First-principles data

- tetragonal In2Ga3As5 (I-4m2, No. 119): PET-MAD-S 1.6+D3(BJ) (machine-learned potential) volume 24.6 Å³/atom
- TiAl3 (Pmmm), on the lattice of NiAl3: HISS computed band gap 0.00 eV; vs expt.: unstrained TiAl3 (phase not stated): band gap = 0 eV (metallic, no gap)
- monoclinic CsK4H5 (C2/m, No. 12), -1% biaxial strain in the (001) plane: PBEsol lowest zone-center optical phonon frequency (negative if imaginary) 46.72 cm⁻¹, ε∞ (isotropic average) 2.990, n∞ (orientational average) 1.729
- chalcopyrite CuAlS2, +3% biaxial strain in the (110) plane: LDA volume 18.2 Å³/atom; vs expt.: unstrained CuAlS2 (I-42d): volume = 18.57 Å³/atom (diffraction)
- BaMg2S3 (P-3m1): PBEsol n∞ (orientational average) 2.422
- orthorhombic ZrNb2C2 (Immm, No. 71): SOGGA density of states within about 0.2 eV of the Fermi energy 0.313 states/eV per atom
- BAlAs2 (Pmm2): r2SCAN lowest zone-center optical phonon frequency (negative if imaginary) 78.99 cm⁻¹
- CuAgAl2S2Se2 (P1): GW (G0W0@r2SCAN) computed direct gap Eg,dir 2.313 eV
- tetragonal VZnAl2 (I-4m2, No. 119): PBEsol bulk modulus B 126 GPa
- SrAuPdSi2 (I-4m2): PBEsol bulk modulus B 104 GPa
- monoclinic Sr4Mg4SiGe3 (Pm, No. 6): PBEsol bulk modulus B 45 GPa
- triclinic GaAlTeSSe (P1, No. 1): SCAN+rVV10 directionally averaged hole effective mass (harmonic mean) 0.826 m₀
- rhombohedral NaF3 (R-3m, No. 166): WC effective mass of electrons 2.93 m₀
- trigonal In5AlSb4As2 (P3m1, No. 156): HSE06 formation enthalpy -0.24 eV per atom
- RuAl2 (Fddd), +1.5% uniaxial strain along [010], other dimensions held: r2SCAN lowest zone-center optical phonon frequency (negative if imaginary) 131.6 cm⁻¹
- monoclinic GeSi3O8 (C2/m, No. 12): HSE06+BSE BSE refractive index at 589 nm 1.832
- orthorhombic CaIrCu (Imma, No. 74): HSE06 density of states within about 0.2 eV of the Fermi energy 0.592 states/eV per atom
- Mg5ZnO6 (R32), +0.5% biaxial strain in the (0001) plane: PET-OMat-S (machine-learned potential) volume 11.5 Å³/atom
- monoclinic Nb2MoO8 (Cm, No. 8): MACE-MPA-0 (machine-learned potential) maximum zone-centre vibrational frequency of the computational cell 839.3 cm⁻¹
- Cd4ZnTe5 (I-4m2): optB88-vdW volume 34.5 Å³/atom
- CaCdAsH (P63mc): PBEsol+D3(BJ)-ATM volume 18.7 Å³/atom
- monoclinic Lu4N2TeSSe (Cm, No. 8): HSE06 computed band gap 1.89 eV
- monoclinic Mn2FeCoAs8 (C2/m, No. 12): MACE-MPA-0 (machine-learned potential) shear modulus (VRH average) 83.13 GPa, polycrystalline Young's modulus (Hill) 199.6 GPa, maximum zone-centre vibrational frequency of the computational cell 261.2 cm⁻¹, ΔH_mix relative to MnFeAs4 (P2/m) and MnCoAs4 (P2/m) -0.080 meV per atom, Poisson's ratio (Voigt–Reuss–Hill average) 0.201, vL (polycrystal) 5.524 km/s
- triclinic In2Si2S3O3 (P1, No. 1), -2% uniaxial strain along [001]: B3PW91 computed direct gap Eg,dir 3.235 eV